formula  symmetry  system  expt.  theory  remark  result
PbFCl-type SrFBr  -  uniaxial strain ∥ [110]: -3%  -  CHGNet 0.3.0+D3(BJ) (machine-learned potential)  -  mean atomic volume 21.9 Å3/atom
LiCo2GaO4  C2/m  -  -  PBE  doubtful  DOS within ~0.2 eV of EF 0.080 states/eV per atom
WO2  -  sheet  -  PBE  -  electron affinity χ 4.97 eV
HfGeZr2S8  C222  -  -  PBE  -  calculated bandgap 0.52 eV
ordered GaP0.5As0.5  Cm  -  -  PET-OMat-S+D3(BJ) (machine-learned potential)  -  mean atomic volume 21.5 Å3/atom
Ta4VCN4  Cm  +3% [001] uniaxial strain, lateral dimensions fixed  -  r2SCAN  -  calculated bandgap 0.00 eV
Cd5Se4Te  I-4m2  -  -  PET-OMat-S+D3(BJ) (machine-learned potential)  -  C44 19.63 GPa; VRH Poisson's ratio 0.369; vL (polycrystal) 3.435 km/s; shear sound speed (polycrystalline) 1.567 km/s; θD from elastic constants 169.5 K
SiGe  P21/m  +2% biaxial strain in the (001) plane  -  GFN1-xTB (tight binding)  -  total energy per atom referenced to zero strain 8.366 meV/atom; average in-plane stress (tensile positive) 2.826 GPa
AlB3N4  Imm2  -  -  PBE+D3(BJ)  -  mean atomic volume 9.8 Å3/atom
Sn  Immm  at 1 GPa  Sn (Fd-3m) at ambient pressure: band gap = 0 eV (at an unstated temperature)  PBE  -  calculated bandgap 0.00 eV
ordered GaSe0.25S0.75  P3m1  biaxially strained by -0.8% in the (0001) plane  -  PBE+D3(BJ)  -  lowest zone-center optical phonon frequency (negative if imaginary) 19.32 cm⁻¹; average electronic part of the relative permittivity 6.843; directionally averaged long-wavelength refractive index 2.616
CdCl2-type nickel chloride  -  -  -  PBE0  -  net magnetic moment μ 0.67 μB/atom